Calculated properties

crystal	symmetry	experiment	theory	mean atomic volume [Å^3/atom]
Co3Pd5 intermetallic	Pmm2	-	DFT (PBEsol)	13.2
alpha-SnSe	Pnma	SnSe (Fm-3m): volume 27.27 Å³/atom (diffraction)	r2SCAN+rVV10	27.4